Simulation summary

With r2SCAN meta-GGA, we obtain for ZnAlAsSe (space group R3m) a lowest zone-centre optic mode frequency (negative when imaginary) of 66.49 1/cm. With LC-ωPBE, we obtain for Cu2 Se3 Si1 (space group Cc) ((100) in-plane biaxial strain of +4.5%) a theoretical min. direct gap of 5.668 eV and a median optical excitation energy of 9.936 eV. With DFT (PBEsol), we obtain for LiHfIrSn (space group F-43m) (remark: without LO-TO splitting) a maximum zone-center phonon frequency (no LO-TO splitting) of 387 1/cm. With MACE-MPA-0 (machine-learned potential), we obtain for orthorhombic bismuth(III) selenide ((001) in-plane biaxial strain of -0.75%) an average volume per atom of 29.8 A^3/atom. Experiment gives unstrained Bi2Se3 (Pnma) a volume of 28.11 Å³/atom (diffraction). Calculations on Co1 Ni1 Si2 Ti2 (space group R3m) ((0001) in-plane biaxial strain of +3%) with PBEsol+DMFT yield a maximum long-time d-shell magnetic moment in the paramagnetic phase of 0.113 Bohr magnetons, a maximum instantaneous local moment of a d shell of 1.622 Bohr magnetons and an effective mass enhancement of 1.133. With HSE06 hybrid DFT, we obtain for Al3 In2 N7 Sc2 (space group I4/mmm) a theoretical min. direct gap of 1.894 eV. With r2SCAN meta-GGA, we obtain for Bi4 Pt4 Ti3 (space group I-42m) ((100) biaxial strain, ε_∥ = +2%, ε_⊥ = 0) a strain energy of 13.06 meV atom⁻¹ and an average in-plane normal stress (+ tensile, − compressive) of 4.503 GPa. Calculations on Al1 Pt1 Ru1 (space group Cmcm) with DFT (PBEsol) yield a theoretical E_g of 0.00 eV.